First-principles data

antimony(III) sulfide (Sb2S3), ultrathin sheet, +2% uniaxial strain in its plane, at right angles to a shortest lattice vector, other dimensions held; PBEsol; theoretical smallest direct gap 1.337 eV
zinc-blende cadmium(II) sulfide; r2SCAN+D3(BJ); formation energy -0.84 eV/atom [observed: formation enthalpy -148 kJ/mol (give or take 0.022, at 298 K, by oxide melt solution calorimetry)]
CLYC (caesium lithium yttrium chloride), at 1.5 GPa; PBE; lattice constant a 10.38 Å; density 3.406 g/cm³; mean distance to the nearest neighbour 2.795 Å; shortest distance from Li to its first shell of neighbours 2.570 Å; longest distance from Li to its first shell of neighbours 2.570 Å; change in volume -6.305 % [observed: Cs2LiYCl6 (Fm-3m) at ambient pressure: density 3.31 g/cm³; Cs2LiYCl6 (elpasolite (cubic K2NaAlF6 type), Fm-3m) at ambient pressure: a = 10.479 Å (powder X-ray diffraction)]
TiV2RuO6 in R3; LDA; density of states within about 0.2 eV of the Fermi level 0.631 states/eV per atom; spin polarisation near the Fermi level 74.38 %; largest spin moment on one atom 1.653 μB
Ca3ZnSe4 in Pm-3m; SevenNet-0 (machine-learned potential); bulk modulus 52 GPa
PtNi3Cu2Al4 in #156, +0.5% biaxial strain in the (10-10) plane; PBEsol; volume 13.7 Å³/atom
thallium bismuth diselenide (TlBiSe2) in #166; r²SCAN; volume 30.1 Å³/atom
PtPd2 in Immm; PBEsol; density of states within about 0.2 eV of the Fermi level 2.080 states/eV per atom; mean Fermi velocity 2.755 10⁵ m/s
YbGeP2 in #156, at 2 GPa; r²SCAN; mean Fermi velocity 3.032 10⁵ m/s
Nb3Ru2Al3 in #25; PET-OMat-S (machine-learned potential); lowest optical phonon at the zone centre (negative if imaginary) 43.08 cm⁻¹
ZrVTi2Si4 in #47; PBEsol; density 4.954 g/cm³; mean distance to the nearest neighbour 2.602 Å; lattice constant a 3.592 Å; lattice constant b 4.290 Å; lattice constant c 7.620 Å; mean distance from the V site to its 12 nearest neighbours 2.781 Å
Sc2O2Te in #139; LAK; electron effective mass 1.37 m_e